DFT results

[HSE06 hybrid DFT] silver(I) arsenate (R3c), phosphorus on the oxygen site (P_{O}) (1-fold site), 1 in 16 (remark: doubtful: a missing or small moment may come from starting with too little spin, or none): calculated largest E_g near the Fermi energy = 1.239 eV, calculated HOMO-LUMO energy gap ΔE_HL = 0.000 eV [expt.: undoped Ag3AsO4 (P-43n): band gap = 1.55 eV (powder, diffuse reflectance)]
[DFT (PBEsol)] Cd3HgS3Se (Cm), (010) face, 4.2 Å film: calculated E_g (direct) = 2.047 eV